DFT results

orthorhombic CaAc2Te7 in Cmmm, orthorhombic; r2SCAN+rVV10; calculated band gap 0.00 eV
rhombohedral K2LaAu2Se2 in R-3m, rhombohedral; r2SCAN meta-GGA; calculated band gap 0.00 eV
monoclinic NaCaTi2VSiO10 in C2, monoclinic; GW (G₀W₀@r2SCAN); calculated band gap 4.93 eV
trigonal RbSrBiO3 in P-3m1, trigonal; DD-r2SCANH with spin-orbit coupling; calculated band gap 5.34 eV
monoclinic tungsten dichloride dioxide in Cc, monoclinic; HSE06 hybrid DFT; calculated band gap 3.25 eV; vs experiment: band gap 2.8 eV (UV-vis diffuse reflectance)
monoclinic RbKTeSe2 in Cm, monoclinic; r2SCAN meta-GGA; calculated band gap 0.96 eV
BaMgGeS4 in I-4; HSE06 hybrid DFT; calculated band gap 3.53 eV
hexagonal lead telluride in P63/mmc, hexagonal; HSE06 hybrid DFT; calculated band gap 0.99 eV; vs experiment: PbTe (Fm-3m): band gap 0.32 eV (direct)
orthorhombic BeThN2 in Cmc21, orthorhombic; HSE06 hybrid DFT; calculated band gap 2.11 eV
CaCuSb in P63/mmc; HSE06 hybrid DFT; calculated band gap 0.29 eV
hexagonal KLiTe in P-6m2, hexagonal; HSE06 hybrid DFT; calculated band gap 2.93 eV
tetragonal K2MgH2F2 in I4/mmm, tetragonal; r2SCAN+rVV10; calculated band gap 5.21 eV
CaF2 in Pnma; HSE06 hybrid DFT; calculated band gap 9.83 eV; vs experiment: CaF2 (Fm-3m): band gap 12.0 eV (approximate value)
rhombohedral LiYS2 in R-3m, rhombohedral; DD-r2SCANH with spin-orbit coupling; calculated band gap 3.49 eV
orthorhombic Ca3PbS4 in Cmmm, orthorhombic; DD-r2SCANH with spin-orbit coupling; calculated band gap 3.44 eV
monoclinic SnPSeS2 in Pc, monoclinic; HSE06 hybrid DFT; calculated band gap 2.26 eV
trigonal Mg2Zn2Ta2O9 in P3c1, trigonal; HSE06 hybrid DFT; calculated band gap 5.41 eV
rhombohedral MgCd2TeO6 in R3, rhombohedral; DD-r2SCANH with spin-orbit coupling; calculated band gap 4.30 eV
cubic Cs2KSb in F-43m, cubic; HSE06 hybrid DFT; calculated band gap 1.58 eV
orthorhombic SrGaN in Cmcm, orthorhombic; r2SCAN meta-GGA; calculated band gap 0.00 eV
Cs2S in Fm-3m; G0W0 with spin-orbit coupling; calculated band gap 3.60 eV
tetragonal CdInGaTe4 in I-4, tetragonal, start: r²SCAN; GW (G₀W₀@r2SCAN); calculated band gap 1.56 eV
orthorhombic Li2Cd2AlP3 in Imm2, orthorhombic; HSE06 hybrid DFT; calculated band gap 2.01 eV
orthorhombic CsHBr2 in Immm, orthorhombic; evGW0; calculated band gap 7.53 eV